Calculated properties

formula	space group	system	method	remark	result	observed
monoclinic Mg2Ge2SbP3	No. 5	(001) slab	r²SCAN	-	ionization potential (IP) 4.60 eV	-
orthorhombic Sr2TmTaO6	No. 44	gap: G0W0, wavelength: 193, thickness: 500	G0W0@r²SCAN	4f levels left out	computed G0W0 band gap to which the spectrum is shifted 5.81 eV	-
tetragonal Ni2B	No. 140	-	r²SCAN+rVV10	-	volume per atom 8.5 Å³ per atom	volume = 8.82 Å³/atom (diffraction)
orthorhombic Sc3SbTe2	No. 71	-	the Boltzmann equation for a metal (on r²SCAN's electron-phonon coupling, with PBEsol's spin-orbit correction)	-	electron mean free path λ at 300 K (r2SCAN, with any SOC correction) 4.8 nm; phonon-limited electrical resistivity at 300 K 33.38 μΩ cm; ρ(300 K) for 8 nm × 8 nm wire (r2SCAN, SOC-corrected where applicable) 38.2 μΩ cm; Drude relaxation time at 300 K (r2SCAN, with any spin-orbit correction) 8.7 fs; resistivity anisotropy ρ_max/ρ_min (r2SCAN, with any spin-orbit correction) 1.44; minimum over directions of the phonon-limited resistivity ρ at 300 K (r2SCAN, with SOC correction if any) 28.81 μΩ cm	-
NaCl-type CdS	-	temperature: 600, bands: hse06, carriers: holes, doping: 21	strained cells' stresses (r²SCAN+rVV10)	-	P-wave modulus (AMSET input) 140 GPa	-
La2FeCrO6	P21/c	-	HSE06, on the structure from r²SCAN+U	-	electronic contribution to the dielectric constant 5.13	-
tetragonal Zn5TeSe4	No. 119	-	r²SCANh	-	electronic contribution to the dielectric constant 6.37; lowest optical phonon frequency ω_opt(Γ) 49 cm^-1; frequency of the highest optical mode at the Γ point (LO–TO splitting included) 243 cm^-1	-
hexagonal Ba(SH)Br	No. 186	-	r²SCAN+rVV10	-	formation energy -1.62 eV per atom	-
monoclinic BaAs2P	No. 12	-	ensemble Monte Carlo (on r²SCAN's valleys corrected by HSE06)	with couplings borrowed from higher states	electron v_d (100 kV/cm) 0.70 10⁷ cm/s	-
InSn4Bi	C2/m	-	r²SCAN	-	formation energy 0.19 eV per atom	-
Hf2TiC2	C2/m	-	r²SCAN	-	formation energy -0.88 eV per atom	-
tetragonal Ag2CdSiS4	No. 82	-	r²SCAN	-	shear modulus G 15 GPa; modulus of elasticity 43 GPa	-
rocksalt YN	-	-	phonons at Γ and the response to a field (r²SCAN)	-	AMSET input static dielectric constant ε_0 79.1; effective polar-mode energy E_po 68 meV	-
V12CoGa3	Pmmm	-	r²SCAN	-	volume per atom 13.2 Å³ per atom	-
orthorhombic WMoO4	No. 65	-	Boltzmann equation in r²SCAN+U	without scattering by spins	maximum-to-minimum directional phonon thermal conductivity ratio at 300 K from r²SCAN+U 2.58; smallest principal value of the r2SCAN+U lattice thermal conductivity tensor at 300 K 25.72 W/m-K; orientation-averaged phonon thermal conductivity at T = 300 K from r²SCAN+U Boltzmann transport calculations 39.87 W/m-K	-
SnVO4	Cmmm	-	Boltzmann equation in r²SCAN+U	without scattering by spins	ratio of maximum to minimum directional lattice thermal conductivity at 300 K from the Boltzmann transport equation with r2SCAN+U 1.72; lattice thermal conductivity along the least conductive direction at 300 K (BTE, r2SCAN+U) 16.48 W/m-K; orientation-averaged phonon thermal conductivity at T = 300 K from r²SCAN+U Boltzmann transport calculations 22.42 W/m-K; average lattice thermal conductivity at 300 K for a grain size of 20 nm (r2SCAN+U) 9.22 W/m-K	-
monoclinic Ag2PbF8	No. 12	(001) slab	r²SCAN+rVV10	-	ionization potential (IP) 7.74 eV	-
monoclinic Tb5SnTe5	No. 12	(001) slab	r²SCAN+rVV10	-	surface energy per unit area 0.74 J/m²	-
tetragonal HfTaSe	No. 129	-	vdW-DF-cx	-	net spin moment 0.00 Bohr magnetons per atom	-
MgHg4Te5	I-4m2	(001) surface	r²SCAN+rVV10	may be polar	surface energy per unit area 1.04 J/m²	-
InAlS3	P61	-	G0W0@r²SCAN	-	G0W0 onset of fast impact ionisation for electrons 7.34 eV; one-shot GW band gap adopted for the impact-ionization rate calculation 3.94 eV; G0W0 onset of fast hole-initiated impact ionisation 4.8 eV; G0W0 quasiparticle lifetime of electrons 15 eV above the conduction band minimum 0.64 fs	-
tetragonal Cu2GaBS4	No. 82	-	r²SCANh	-	formation energy -0.61 eV per atom	-
tetragonal ZrOTe	No. 129	-	HSE	-	assured DOS mass m_d* for holes from HSE06 0.51 m_0; average in-plane hole effective mass (HSE06) 0.319 m_0	-
hexagonal Li4SrAl	No. 191	-	r²SCAN	-	formation energy -0.05 eV per atom	-